First-principles data

Task: estimate the LAK result for O4 Pb3 (space group No. 55) (remark: doubtful: it includes the strain energy of another functional's geometry).
Answer: enthalpy of formation -1.23 eV atom⁻¹
Experiment gives O4 Pb3 (P42/mbc) a formation enthalpy of -718.6 kJ/mol (298 K, Kubaschewski thermochemical tables).

Q: What does HSE06+D3(BJ) give for I1 Sb1 Se1 (space group No. 186)?
A: The calculated direct band gap is 1.599 eV and the mh* (harmonic average over directions) is 0.698 m0.

Q: What does PET-OMat-S (machine-learned potential) give for Al2 As1 Ga1 Sb2 (space group No. 156) (remark: without LO-TO splitting)?
A: The top zone-centre optical mode is 349 cm-1.

Q: What does MACE-MPA-0 (machine-learned potential) give for In1 O4 Sb1 (space group No. 63)?
A: The enthalpy of formation is -1.46 eV atom⁻¹.

Task: estimate the GFN1-xTB (tight binding) result for zinc-blende BN ((110)-plane biaxial strain: +1.6%).
Answer: volume per atom 6.1 A^3/atom
Experiment gives unstrained BN (F-43m) a volume of 5.91 Å³/atom (diffraction).

Q: What does AM05 give for Cu1 La1 Mg1 P2 (space group No. 156) (remark: doubtful: it includes the strain energy of another functional's geometry)?
A: The enthalpy of formation is -0.89 eV atom⁻¹.

Q: What does DFT (PBEsol) give for TiTaMnNi (space group F-43m)?
A: The calculated electronic band gap is 0.00 eV.

Q: What does DFT (PBEsol) give for MgZnSeTe (space group R3m)?
A: The enthalpy of formation is -0.78 eV atom⁻¹.

Task: estimate the r2SCAN meta-GGA result for NiAs-type BaO ((10-10)-plane biaxial strain: +1%).
Answer: softest optical mode frequency at q = 0 (negative if unstable) 76.68 cm-1, directionally averaged lattice thermal conductivity κL at 300 K 3.997 W m-1 K-1, phonon thermal conductivity perpendicular to the c-axis at 300 K 3.804 W m-1 K-1, lattice thermal conductivity in the c direction at 300 K 4.384 W m-1 K-1 and isotropic average of the lattice thermal conductivity tensor at 300 K in the absence of isotopic disorder 4.006 W m-1 K-1
In experiments on unstrained BaO (Fm-3m), the thermal conductivity is 2.3 W/(m K) (300 K).

Q: What does r2SCAN meta-GGA give for Ga1 Nb1 Ti2 (space group No. 225)?
A: The volume per atom is 16.3 A^3/atom.

Q: What does r2SCAN+D3(BJ) give for Cl6 Cu2 Sn1 (space group No. 146)?
A: The me* is 0.51 m0.

Task: estimate the DFT (PBEsol) result for Br2 Fr2 I3 P1 (space group No. 8).
Answer: Voigt–Reuss–Hill shear modulus 4.71 GPa, E_Hill 11.94 GPa, ω_max(Γ) of the simulation cell 356.8 cm-1, Fr2PBr5–Fr2PI5 mixing energy (I4mm endmembers as reference) 7.922 meV per atom, Voigt-Reuss-Hill Poisson ratio ν_VRH 0.266 and polycrystalline longitudinal sound velocity 1.759 km/s

Task: estimate the r2SCAN+rVV10 result for K2Ag2TiSe4 (space group C222).
Answer: volume per atom 27.1 A^3/atom

Task: estimate the PET-OMat-S (machine-learned potential) result for B3 Ir2 (space group No. 194).
Answer: B0 275 GPa

Task: estimate the LAK result for B2 Nb1 (space group No. 141).
Answer: electronic DOS in a window of about ±0.2 eV centered on the Fermi energy 0.325 states/eV per atom

Q: What does r2SCAN meta-GGA give for Fe2 Ni1 (space group No. 12)?
A: The electronic DOS in a window of about ±0.4 eV centered on the Fermi energy is 0.952 states/eV per atom, the spin polarization near EF is -72.11 % and the largest local spin magnetic moment μ_spin is 2.958 Bohr magnetons.